Computed values

the Pb$_{3}$GeO$_{5}$(1 0 1) surface (P2$_{1}$) was studied in r2SCAN+rVV10, where its VBM depth below vacuum equals 5.51 eV.
the zinc-blende gallium(III) antimonide(1 1 0) surface was studied in r2SCAN+rVV10, where its VBM depth below vacuum equals 4.68 eV. In the lab, it shows an ionisation energy of 4.91 eV ((110) face).
The (01$\bar{1}$2) surface plane of MgCN$_{2}$ (magnesium carbodiimide) (R$\bar{3}$m) was studied in r2SCAN, where its VBM depth below vacuum equals 5.67 eV.
The (001) surface of Ba(BrO3)2 (C2/c) was studied in r2SCAN, where its VBM depth below vacuum equals 7.78 eV.
Within r2SCAN, the (10-11) surface of NaCuTe (P63/mmc) is found to have a VBM depth below vacuum of 3.62 eV.
Within r2SCAN, the orthorhombic perovskite LaTmO$_{3}$(1 0 0) surface (remark: 4f levels left out) is found to have a VBM depth below vacuum of 5.51 eV.
Within r2SCAN, the PbGa$_{2}$O$_{4}$(1 0 0) surface (Ama2) is found to have a VBM depth below vacuum of 6.53 eV.
Within r2SCAN, the Tl$_{2}$TiO$_{3}$(1 0 1) surface (Pnma) is found to have a VBM depth below vacuum of 4.78 eV.
Within r2SCAN, the olivine-type Mg$_{2}$GeSe$_{4}$(1 0 0) surface is found to have a VBM depth below vacuum of 6.36 eV.
Within r2SCAN, the ordered KTe$_{0.5}$S$_{1.5}$(0 1 1) surface (P2$_{1}$/c) is found to have a VBM depth below vacuum of 5.43 eV.
Within r2SCAN+U, the rock-salt chromium mononitride(1 0 0) surface (Fm$\bar{3}$m) is found to have a VBM depth below vacuum of 3.79 eV.
Within r2SCAN, the ordered MgSe$_{0.5}$S$_{0.5}$(1 1 2) surface (P$\bar{4}$m2) is found to have a VBM depth below vacuum of 6.46 eV.